Compound, Space group, System, Theory, Remark, Result, expt.
Sr4PbTe3Se2, Cm, -, LDA, doubtful: it includes the strain energy of another functional's geometry, formation energy per atom -1.57 eV/atom, -
InCuHfSe3, "Cmcm, orthorhombic", -, optB88-vdW, -, formation energy per atom -0.88 eV/atom, -
InBr2I, "C2/m, monoclinic", -, r²SCAN+rVV10, -, calculated VBM–CBM gap 1.61 eV, -
MgZn3O4, "P-4m2, tetragonal", -, SCAN, -, calculated minimum direct band gap 1.640 eV, "MgZn3O4 (alloy, P63mc): band gap = 3.83 eV (film, optical absorption)"
B5Bi2As2Sb, R3m, "+2% biaxial strain in the (0001) plane, other dimensions held", r2SCAN, -, lowest optical-branch frequency at the BZ center (negative for an imaginary mode) 51.41 1/cm, -
tantalum(V) oxide (Ta2O5), "Cmmm, orthorhombic", 3 GPa, PET-OMAD-S (machine-learned potential), -, volume per atom 13.6 Å^3/atom, Ta2O5 (Pmmm) at ambient pressure: volume = 12.73 Å³/atom (diffraction)
YCuIn5, "P4/mmm, tetragonal", -, r²SCAN+SOC, -, calculated VBM–CBM gap 0.00 eV, -
copper zinc silicon selenide (Cu2ZnSiSe4), "I-42m, tetragonal", -, LDA, -, formation energy per atom -0.39 eV/atom, -
TiW, "Fd-3m, cubic", in the VW lattice, PBEsol, -, lowest optical-branch frequency at the BZ center (negative for an imaginary mode) 176.0 1/cm, -
Ca2CdTeO6, "Fm-3m, cubic", -, HSE06, -, calculated minimum direct band gap 3.549 eV, "Ca2CdTeO6 (P21/c): band gap = 3.9 eV (powder, diffuse reflectance)"
AlGaN2, "Cmmm, orthorhombic", -, r2SCAN, -, maximum zone-centre vibrational frequency of the computational cell 789.1 1/cm; ΔH_mix relative to GaN (P42/mnm) and AlN (P42/mnm) 6.401 meV/atom, -
HfZr2NbN4, "Pmmm, orthorhombic", -, PBEsol, -, N(E) within ~0.2 eV of E_F 0.333 states/eV per atom; isotropic shear modulus μ (Hill approximation) 164.6 GPa; isotropic Young's modulus in the Voigt–Reuss–Hill (VRH) scheme 414.4 GPa; polycrystalline Poisson's ratio ν (Hill average) 0.259; longitudinal wave velocity of the polycrystalline aggregate 7.369 km/s; shear sound speed (polycrystalline) 4.202 km/s, -
Cd2Fe3Si, "R-3m, rhombohedral", +2.4% biaxial strain parallel to (0001), PBEsol, -, magnetic moment 0.99 μB per atom, -
Cs2CaCd2S4, "C2/m, monoclinic", in the Cs2CaCd2Se4 lattice, HSE06, -, calculated VBM–CBM gap 2.80 eV, -
ZnAlAsS, R3m, "-3.6% biaxial strain in the (0001) plane, other dimensions held", PBEsol+D3(BJ), -, E_strain 34.51 meV/atom; average of the two in-plane principal stresses (tension taken as positive) -7.861 GPa, -
Pd2In, "Fd-3m, cubic", -, r2SCAN, -, N(E) within ~0.2 eV of E_F 0.692 states/eV per atom, -
stannous bromide (SnBr2), "C2/m, monoclinic", "ε_[100] = -1.5%, uniaxial", rVV10, -, lowest optical-branch frequency at the BZ center (negative for an imaginary mode) 24.03 1/cm, -
Cu2HgSnSe2Te2, "Fmm2, orthorhombic", -, HSE06, -, volume per atom 27.7 Å^3/atom, -
VGe2, I4/mmm, -, PBEsol, -, N(E) within ~0.2 eV of E_F 0.426 states/eV per atom; average Fermi velocity 4.833 10⁵ m/s; isotropic shear modulus μ (Hill approximation) 113.7 GPa; isotropic Young's modulus in the Voigt–Reuss–Hill (VRH) scheme 271.2 GPa; elastic stiffness constant C11 232.4 GPa; elastic stiffness constant C12 127.1 GPa, -
Li2BiIO6, "Fm-3m, cubic", -, LDA, -, volume per atom 14.4 Å^3/atom, -
Mg2SeTe, "I-42d, tetragonal", +1.5% biaxial strain parallel to (100), WC, -, volume per atom 29.8 Å^3/atom, -
LaPdSi, P-6m2, -, PBEsol, -, Debye temperature from elastic wave velocities 220.7 K, -
HfZrS4, "P-3m1, trigonal", -, HSE06+D3(BJ), -, calculated VBM–CBM gap 1.69 eV, -
Ga2AlP2As, "P-3m1, trigonal", 3 GPa, HSE06, -, lowest optical-branch frequency at the BZ center (negative for an imaginary mode) 77.29 1/cm, -